Calculated properties

Compound & Space group & Theory & Result & measured \\
\hline
Dy$_2$W$_3$O$_{12}$ & C2/c, monoclinic & r2SCAN shifted to the HSE06 gap & refractive index along the b axis at 589 nm 2.04; refractive index at 589 nm in a direction 33° from the a axis 2.08; n (λ = 589 nm, E at 52° to c) 2.11 & - \\
MgCrF$_5$ & C2/c, monoclinic & r2SCAN+U shifted to the HSE06 gap & n (λ = 589 nm, E at 6° to c) 1.47; refractive index at 589 nm nearly parallel to a* 1.49; refractive index along the b axis at 589 nm 1.50 & - \\
C$_8$H$_7$BrO & Cc, monoclinic & r2SCAN+rVV10 shifted to the HSE06 gap & refractive index along the b axis at 589 nm 1.59; n (λ = 589 nm, E at 24° to c) 1.83; refractive index at 589 nm in a direction 18° from the a axis 2.12 & - \\
AuInI$_4$ & I$\bar{4}$, tetragonal & r2SCAN shifted to the HSE06 gap+SOC & ordinary refractive index at 589 nm 2.55; refractive index along the c axis at 589 nm 2.58 & - \\
C$_5$H$_8$N$_6$O & P$\bar{1}$, triclinic & r2SCAN+rVV10 shifted to the HSE06 gap & refractive index at 589 nm in a direction 20° from the b axis 1.51; refractive index at 589 nm in a direction 44° from the a axis 1.99; n (λ = 589 nm, E at 26° to c) 2.03 & - \\
Pb$_2$ZrTiO$_6$ & R3m, rhombohedral & r2SCAN shifted to the HSE06 gap & ordinary refractive index at 589 nm 2.51; refractive index along the c axis at 589 nm 2.44 & PbZr0.5Ti0.5O3 (alloy, P4mm): refractive index = 2.54 (film, ellipsometry at 633 nm) \\
Ca$_2$NiPaO$_6$ & C2/m, monoclinic & r2SCAN+U shifted to the HSE06 gap & refractive index at 589 nm nearly parallel to a* 2.15; refractive index along the b axis at 589 nm 2.40; n (λ = 589 nm, E at 7° to c) 2.44 & - \\
KLi$_2$AgI$_4$ & I$\bar{4}$2m, tetragonal & r2SCAN+rVV10 shifted to the HSE06 gap & ordinary refractive index at 589 nm 2.00; refractive index along the c axis at 589 nm 1.94 & - \\